## Bi2O2Te [#139], (101) face, 11.4 Å film
DFT (r2SCAN) results
IP: 4.13 eV

## GaN, (11-20) face, 4.8 Å film
DFT-PBEsol results
IP: 5.66 eV
measured: GaN (P63mc): ionisation energy 7.5 eV (p-type; sum of electron affinity and band gap)

## Li2SiO3 [#36], (110) face, 4.6 Å film
PBE+D3(BJ) results
IP: 6.45 eV

## InGaP2 [#31], (110) face, 7.1 Å film
DFT-PBEsol results
IP: 4.45 eV

## RbLi2H3 [P-3m1], (11-20) surface, 10.0 Å film
DFT-PBE results
remark: doubtful: the cells may differ in a second way, such as a distortion that only some of them made, so their differences needn't come from the stated change
IP: 2.85 eV

## Sn3SSeTe [#156], (11-20) face, 6.4 Å film
DFT (r2SCAN) results
IP: 4.57 eV

## galena (PbS), (001) face, 8.8 Å film
LAK results
IP: 4.55 eV
measured: PbS (Fm-3m): ionisation energy 5 eV (photoemission threshold)

## Ba2LaTaO6 [#12], (010) face, 9.1 Å film
DFT-PBEsol results
IP: 5.07 eV

## Ga2AlAs3 [#44], (010) face, 12.1 Å film
PBE0@PBE results
IP: 5.83 eV

## Sn2Ge2SeS7, free-standing 2D crystal
HSE06@PBE results
remark: doubtful
IP: 6.90 eV

## Hg3SeTe2 [I-4m2], (100) surface, 6.8 Å film
DFT-PBEsol results
IP: 4.95 eV

## SnGeN2 [#46], (010) face, 3.9 Å film
DFT (LDA) results
IP: 5.24 eV

## Si2CGe [Cm], (010) surface, 6.9 Å film
DFT-PBEsol results
IP: 4.46 eV

## InGaPSb [#160], (11-20) face, 6.4 Å film
DFT-PBEsol results
IP: 4.90 eV

## MgTiN2 [#62], (001) face, 10.7 Å film
PBE+rVV10L results
IP: 4.11 eV

## Hf2N2O [I4/mmm], (101) surface, 3.7 Å film
TPSS results
IP: 5.15 eV

## Mo2S3Se, free-standing 2D crystal
DFT (LDA) results
remark: doubtful
IP: 5.79 eV

## Ba2PdO3 [#71], (100) face, 3.9 Å film
DFT-PBEsol results
IP: 1.37 eV

## zinc blende CdS, (110) face, 8.4 Å film
PW91 results
IP: 6.06 eV
measured: CdS (phase not stated): ionisation energy 6.7 eV (single crystal, (110) face, 1x1 surface)

## chalcopyrite CuInSe2 [#122], (110) face, 8.3 Å film
PBE+D3(BJ) results
IP: 4.80 eV
measured: CuInSe2 (I-42d): ionisation energy 5.65 eV (single crystal, (011) face, photoelectron spectroscopy)

## CaV2O6 [#12], (110) face, 13.7 Å film
DFT-PBEsol results
IP: 7.36 eV

## YSc2N3 [#63], (001) face, 7.0 Å film
r2SCAN+D3(BJ)-ATM results
IP: 3.36 eV

## AlBAs2 [#160], (11-20) face, 13.0 Å film
PBEsol+D3(BJ) results
IP: 4.67 eV

## Cs2MoTlF6 [#225], (110) face, 6.8 Å film
DFT (LDA) results
IP: 2.94 eV

## cubic Mg2Ge, (111) face, 7.3 Å film
HSE06@PBE results
IP: 3.61 eV

## monoclinic AlNbO4 [C2/m], (100) surface, 5.8 Å film
HSE06@PBE results
IP: 8.82 eV

## B1 RbF, (001) face, 8.6 Å film
DFT-PBEsol results
IP: 5.40 eV

## alpha-Al2O3 [R-3c], (0001) surface, 4.3 Å film
DFT-PBE results
IP: 5.53 eV

## anatase-type ZrO2, (001) face, 8.1 Å film
DFT-PBEsol results
IP: 6.00 eV

## SnSiO4, film, in (100) orientation,, about 9 Å thick (on the ordered crystal's own axes)
DFT-PBE results
IP: 7.39 eV

## In2GaP2As [#44], (010) face, 6.1 Å film
DFT (r2SCAN) results
IP: 5.03 eV

## wurtzite CdTe [P63mc], (11-20) surface, 9.2 Å film
SCAN results
IP: 5.63 eV
measured: CdTe (F-43m): ionisation energy 5.8 eV